Calculated properties

self-consistent phonons (a learned potential corrected by PBEsol, on DFT's structure as the potential relaxed it when warm) gives the lithium lutetium sulfide LiLuS₂ (space group R3̄m) (temperature: 300) a minimum static SCPH frequency in the superlattice at 300 K with a PBEsol-corrected potential of 24 cm-1, a lowest static phonon frequency among modes that double the unit cell at 300 K from SCPH using a potential corrected to PBEsol of 35 cm-1, a lowest static ω_opt(Γ) (SCPH, 300 K, PBEsol-corrected potential) of 153 cm-1, a static frequency of the lowest zone-center optical phonon, if polar, at 300 K (SCPH, PBEsol-corrected potential) of 153 cm-1, a degree of anharmonicity at 300 K from SCPH with a PBEsol-corrected machine-learning potential of 0.25 and a volume per atom at 300 K (SCPH, PBEsol-corrected ML potential) of 19.09 Å^3/atom. self-consistent phonons (a learned potential corrected by PBEsol, on DFT's structure as the potential relaxed it when warm) predicts that the strontium oxide SrO (space group P6₃/mmc) (temperature: 300) has a minimum static SCPH frequency in the superlattice at 300 K with a PBEsol-corrected potential of 37 cm-1, a lowest static phonon frequency among modes that double the unit cell at 300 K from SCPH using a potential corrected to PBEsol of 37 cm-1, a lowest static ω_opt(Γ) (SCPH, 300 K, PBEsol-corrected potential) of 64 cm-1, a degree of anharmonicity at 300 K from SCPH with a PBEsol-corrected machine-learning potential of 0.23, a volume per atom at 300 K (SCPH, PBEsol-corrected ML potential) of 16.93 Å^3/atom and a F_vib(300 K) from SCPH with a PBEsol-corrected MLIP of 0.9 meV per atom. Experimentally, SrO (Fm-3m) has a volume of 17.18 Å³/atom (diffraction).